compound; symmetry; theory; remark; effective isotropic shear modulus μ [GPa]; isotropic Young's modulus [GPa]; isotropic Poisson's ratio; stiffness matrix element C11 [GPa]; stiffness matrix element C12 [GPa]; stiffness matrix element C13 [GPa]; measured
permingeatite (Cu3SbSe4); -; vdW-DF-cx; -; 19.3; 52.8; 0.367; 83.4; 58.6; 57.8; shear modulus 19 GPa (298 K), Young's modulus 53 GPa (298 K), Poisson's ratio 0.3 (polycrystal, 96.6% dense, 295 K, from measured sound velocities)
karrooite (magnesium dititanate); -; BEEF-vdW; -; 71.4; 186; 0.301; 292; 142; 99.2; Young's modulus 241 GPa (polycrystal)
monoclinic KPb2Cl5 (potassium lead chloride); No. 14; r2SCAN0; it relaxed far from the starting structure; 12.3; 31.6; 0.283; 44.9; 17.1; 20.2; shear modulus 14.3 GPa (monoclinic, G66 component), Young's modulus 27 GPa (single crystal, E3, along axis 3, approximate)
γ'-molybdenum monocarbide; No. 194; vdW-DF3-opt2; -; 141; 373; 0.320; 522; 166; 319; MoC (hexagonal): Poisson's ratio 0.204
cubic FeAl (iron monoaluminide); No. 221; PBE+D3; -; 109; 274; 0.260; 277; 147; 147; Young's modulus 260 GPa
andradite (Ca3Fe2Si3O12); -; B3LYP; -; 84.3; 212; 0.258; 268; 85.5; 85.5; shear modulus 90 GPa (andradite garnet), C11 289 GPa (andradite, garnet, single crystal, 298 K, 96 mol% andradite), C12 92 GPa (andradite, garnet, single crystal, 298 K, 96 mol% andradite)
pyrite cobalt disulphide; -; optB86b-vdW; -; 79.7; 195; 0.224; 231; 61.4; 61.4; -
hexagonal Tl (elemental thallium); No. 194; BEEF-vdW; -; 5.44; 15.1; 0.389; 27.6; 20.6; 16.9; shear modulus 2.75 GPa (hcp), Young's modulus 7.89 GPa, Poisson's ratio 0.454 (hcp), C11 40.83 GPa (alpha, hcp, single crystal, 295 K, adiabatic), C12 35.4 GPa (single crystal, 300 K), C13 29.9 GPa (α-Tl, hcp)
YBCO (Ba2YCu3O7); -; vdW-DF3-opt2; -; 60.7; 157; 0.292; 229; 125; 71.2; shear modulus 63.09 GPa (powder, 0 K, ultrasonic pulse-echo), Young's modulus 189 GPa (orthorhombic, 300 K, TSMG-textured, AFM force spectroscopy), Poisson's ratio 0.21 (ceramic, oxygen content 7-x)
Re2C; P63/mmc; optB86b-vdW; -; 271; 667; 0.231; 738; 231; 211; -
cubic RhAs3 (rhodium triarsenide); No. 204; vdW-DF-cx; -; 77.5; 194; 0.248; 242; 71.4; 71.4; -
A15 trivanadium silicide; No. 223; revPBE+D3; -; 68.3; 186; 0.360; 290; 188; 188; Young's modulus 213 GPa (ultrasonic), Poisson's ratio 0.298, C11 287.3 GPa (A15, single crystal, 298 K), C12 151 GPa (A15, single crystal, 77 K)
zinc-blende ZnS; F-43m; BEEF-vdW; -; 32.8; 84.5; 0.288; 93.1; 53.0; 53.0; shear modulus 33 GPa (cubic, polycrystal, 293 K, isotropic average from single-crystal data), Young's modulus 75 GPa (zincblende), Poisson's ratio 0.318 (isotropic average of measured elastic constants), C11 98.1 GPa (zinc blende), C12 62.7 GPa (zinc blende)
crednerite CuMnO2; -; BLYP; -; 39.0; 101; 0.299; 66.7; 41.1; 45.2; -
rock-salt CaO; Fm-3m; DFT (PBE); -; 74.2; 180; 0.215; 201; 57.5; 57.5; shear modulus 74 GPa (single crystal, 273 K), Young's modulus 181 GPa (polycrystal, 273 K), Poisson's ratio 0.21 (isotropic average of measured elastic constants), C11 226.2 GPa (B1, single crystal, 295 K), C12 59 GPa (NaCl type, single crystal, 298 K, adiabatic)
α-diiron trioxide; No. 167; vdW-DF2; -; 60.2; 160; 0.326; 261; 126; 93.9; shear modulus 91 GPa, Young's modulus 275 GPa (hematite), Poisson's ratio 0.308 (hematite, polycrystal, 298 K, ultrasonic interferometry), C11 355.9 GPa (single crystal, 298 K, ultrasonic)
tetragonal BiCuOSe (bismuth copper selenium oxide); No. 129; r2SCAN+D4; -; 36.0; 95.3; 0.324; 161; 68.6; 65.0; Young's modulus 78.8 GPa (powder, 300 K), Poisson's ratio 0.25 (298 K)
orthorhombic perovskite neodymium scandium oxide; -; rVV10; -; 82.3; 211; 0.283; 268; 108; 121; -
CeRhIn5; P4/mmm; LAK; -; 38.8; 96.0; 0.238; 116; 27.0; 36.7; C11 146.7 GPa (tetragonal HoCoGa5 type, single crystal, 300 K, resonant ultrasound spectroscopy), C12 45.8 GPa (tetragonal HoCoGa5 type, single crystal, 300 K, resonant ultrasound spectroscopy), C13 54 GPa (tetragonal HoCoGa5 type, single crystal, 300 K, resonant ultrasound spectroscopy)
AuGa2; Fm-3m; r2SCANh; -; 19.6; 54.7; 0.398; 104; 81.4; 81.4; -
ZrW2O8; P213; vdW-DF2; -; 29.3; 78.8; 0.346; 133; 61.3; 61.3; C11 128.4 GPa (alpha, cubic, 300 K, resonant ultrasound), C12 75.5 GPa (0 K, resonant ultrasound)
CeOs4P12; Im-3; B3LYP; -; 123; 298; 0.209; 336; 88.1; 88.1; -
antifluorite dimagnesium plumbide; -; rVV10; -; 19.8; 49.7; 0.251; 53.7; 23.1; 23.1; shear modulus 28.4 GPa (Voigt average from measured stiffnesses), Young's modulus 68.2 GPa, Poisson's ratio 0.21, C11 71.7 GPa, C12 22.1 GPa
zinc blende gallium monophosphide; -; vdW-DF-cx; -; 51.8; 128; 0.240; 131; 58.3; 58.3; shear modulus 56.5 GPa, Young's modulus 140 GPa, Poisson's ratio 0.31 (single crystal), C11 141.2 GPa (single crystal, 300 K), C12 62.03 GPa
huntite-type yttrium aluminium borate; -; DFT-LDA; -; 86.4; 228; 0.319; 419; 222; 107; C11 404.7 GPa (295 K, ultrasonic pulse-echo), C12 211.4 GPa (295 K, ultrasonic pulse-echo), C13 97.5 GPa (295 K, ultrasonic pulse-echo)
w-aluminium nitride; -; HSE06+D3; -; 132; 330; 0.252; 418; 151; 119; shear modulus 130 GPa (polycrystal, ultrasonic), Young's modulus 345 GPa (bulk value), Poisson's ratio 0.24 (ceramic, 298 K, hot-pressed), C11 411 GPa (wurtzite, single crystal, Brillouin scattering), C12 140 GPa, C13 98.9 GPa (single crystal, ultrasonic pulse-echo)
rock salt barium monoselenide; No. 225; r2SCAN meta-GGA; -; 22.9; 57.4; 0.253; 88.2; 14.0; 14.0; -
rutile magnesium difluoride; -; BLYP; -; 49.5; 125; 0.266; 125; 75.8; 55.6; shear modulus 53.9 GPa, Young's modulus 138 GPa (298 K), Poisson's ratio 0.269, C11 140.8 GPa (single crystal, 300 K), C12 90 GPa (298 K, ultrasonic pulse superposition), C13 61.5 GPa (tetragonal, single crystal, 298 K)
fcc palladium; -; revPBE; -; 43.0; 118; 0.370; 180; 137; 137; shear modulus 43 GPa (polycrystal), Young's modulus 117 GPa (99.5% purity), Poisson's ratio 0.39 (polycrystal, 295 K), C11 222.13 GPa (single crystal, 293 K, ultrasonic), C12 173 GPa (single crystal, 298 K)
rock salt barium monosulfide; -; optB86b-vdW; -; 25.8; 65.3; 0.264; 106; 16.4; 16.4; -
Cu; Fm-3m; r2SCAN+D3; -; 62.9; 169; 0.341; 217; 156; 156; shear modulus 46 GPa (99.90% pure), Young's modulus 120 GPa (293 K, soft), Poisson's ratio 0.343 (annealed), C11 168 GPa (single crystal, 300 K), C12 124.9 GPa (fcc)
η-Ti4Ni2O; -; optB86b-vdW; -; 68.1; 181; 0.331; 270; 133; 133; Ti4Ni2O (phase not stated): Young's modulus 261.9 GPa (reaction phase in brazed joint, nanoindentation)